Computed values

Within PBEsol, CoCuRh₄O₈ in F4̄3m (remark: doubtful) is found to have a density of states within about 0.4 eV of the Fermi level of 0.452 states/eV per atom and a spin polarisation near the Fermi level of -36.17 %. LiZrNbCu(010) surface in Pmm2 (6.5 Å thick) was studied in LDA (remark: doubtful: it includes the strain energy of another functional's geometry), where its surface energy equals 1.8 J/m2. LiC(100) surface in Immm (9.1 Å thick) was studied in PET-OMAD-S (machine-learned potential), where its surface energy equals 0.6 J/m2. Within PW91, Mn substituting for Si in Ge7Si in P3m1 (1 in 4) (remark: doubtful: it includes the strain energy of another functional's geometry) is found to have a substitution energy of 1.5 eV. Within PBE, Rb₂NiTe₂(010) surface in Immm (12.3 Å thick) is found to have a mean distance to the nearest neighbour of 2.970 Å, a distance between the film's outermost nuclei of 11.24 Å and a shortest distance between two atoms of 2.566 Å. Within r2SCAN, substitutional In on the Ge site in WGeSi in C2/m (substituted fraction x = 1/12) is found to have a lattice constant a of 8.679 Å, a lattice constant b of 3.276 Å, a lattice constant c of 6.570 Å, a mean distance from the doped site to its 10 nearest neighbours of 2.751 Å and a change in volume per atom of 1.286 %. Within PBE, a neutral native Hf interstitial in ZnHfSb₂ in R3m (28-atom host supercell) is found to have a largest shift of a host atom of 2.383 Å. V₂NbC₃ in P3̄m1 was studied in MACE-MPA-0 (machine-learned potential), where its formation energy equals -0.4 eV/atom. A neutral Ta vacancy in HfTaSe4 in P-3m1 (24-atom cell) was studied in rev-vdW-DF2, where its density of states within about 0.4 eV of the Fermi level equals 0.363 states/eV per atom. CsInTe₃(010) surface in P2₁/c (19.9 Å thick) was studied in LDA, where its computed smallest direct gap equals 1.022 eV. Cd₂SeTe(112̄0) surface in R3m (9.1 Å thick) was studied in optB88-vdW, where its electron affinity equals 4.2 eV. Within PBE, ZnSiN2 in P3m1 is found to have a computed smallest direct gap of 0.831 eV. rock-salt PbTe(110) surface in Fm3̄m (13.9 Å thick) was studied in PBE, where its mean distance to the nearest neighbour equals 3.100 Å, its distance between the film's outermost nuclei equals 11.97 Å and its shortest distance between two atoms equals 3.078 Å. A freestanding sheet of scacchite (MnCl₂) in R3̄m (2 monolayers) was studied in rev-vdW-DF2 (remark: not the ground state), where its net magnetic moment equals 1.7 μB/atom. A neutral vacancy on the Si sublattice (site 6 of 7) in Ge₅Si₇ in P3m1 (36-atom simulation cell, Si-rich chemical potentials) was studied in PET-OMat-S (machine-learned potential), where its formation energy equals 2.2 eV. Within r2SCAN, the (100) surface of SrCu2Sb2 in P4/nmm (11.3 Å film) is found to have a mean distance to the nearest neighbour of 2.734 Å, a distance between the film's outermost nuclei of 9.517 Å and a shortest distance between two atoms of 2.547 Å. In the lab, ReAg2Cl6 (R-3) shows a = 6.573, c = 16.731 Å (293 K, diffraction). Within rev-vdW-DF2, ReAg₂Cl₆ in R3̄ is found to have a lattice constant a of 6.509 Å and a lattice constant c of 16.75 Å. A neutral Cu vacancy (next to 10 Au and 2 Cu) in Cu3Au5 in I4/mmm (32-atom cell) was studied in PBEsol, where its mean outward shift of the defect site's first shell of neighbours equals -0.014 Å and its largest shift of a host atom equals 0.023 Å. Ge₂Sc₂Se₂Te₃(010) surface in Cm (11.4 Å thick) was studied in PBE, where its electron affinity equals 3.8 eV. 3C-SiC(110) surface in F4̄3m (H-terminated 13.9 Å slab) was studied in PBE, where its ionization energy equals 5.1 eV. Within PBEsol, a neutral vacancy on the N sublattice (next to 3 Ga and 1 In) in Ga₆InAlN₈ in P4̄2m (32-atom host supercell) (remark: doubtful: the moment doesn't fit the electron count, so bands are partly filled on this k-mesh) is found to have a net spin moment of the cell of 0.762 μB and a largest spin moment on one atom of 0.096 μB. Sn substituting for In (12-fold site) in In3Ga2 in I4/mmm (1 in 15) was studied in PBE (remark: doubtful), where its substitution energy equals 0.2 eV. Within PBE, the (001) surface of MnP-type NiSi in Pnma (5.6 Å film) is found to have a density of states within about 0.2 eV of the Fermi level of 0.612 states/eV per atom. Within PBE+D3(BJ), W₂ZrMoTe₈ in Pm is found to have a formation energy of -0.3 eV/atom. Within PET-OMat-S (machine-learned potential), AlCu(101̄0) surface in R3̄m (5.6 Å thick) is found to have a surface energy of 1.1 J/m2. As measured, Sr2CuO3 (Immm) has a volume of 14.54 Å³/atom (diffraction). Within r2SCAN, Sr₂CuO₃ in Immm is found to have a volume of 14 Å³/atom. Within PBE, the (110) surface of Li2AgAl in F-43m (8.8 Å film) (remark: doubtful: it includes the strain energy of another functional's geometry) is found to have a surface energy of 0.9 J/m2. Within PBE+D3(BJ), a freestanding sheet of Bi₂Te₂Se in R3̄m (3 monolayers) is found to have an electron affinity of 4.6 eV. Within WC, YBiAlGaO₆ in R3 is found to have a mean electron effective mass of 0.46 m_e. A sheet of As2Se3 was studied in WC (remark: doubtful: it includes the strain energy of another functional's geometry), where its formation energy equals 0.0 eV/atom. Within PBEsol, a neutral vacancy on the Ir sublattice in Ti₂IrPdSi₄ in Pm (32-atom host supercell) is found to have a density of states within about 0.4 eV of the Fermi level of 0.505 states/eV per atom. Within PET-OMat-S (machine-learned potential), Mg₃ZnGe₂Si₂N₈ in P1 is found to have a shear modulus (Hill average) of 97.73 GPa, a Young's modulus (Hill average) of 244.0 GPa, a highest zone-centre vibration of the computed cell of 879.1 cm⁻¹, an energy of mixing from Zn2GeSiN4 and Mg2GeSiN4 in the P21 structure of -2.433 meV/atom, a Poisson's ratio (Hill average) of 0.248 and a longitudinal speed of sound in a polycrystal of 8.411 km/s.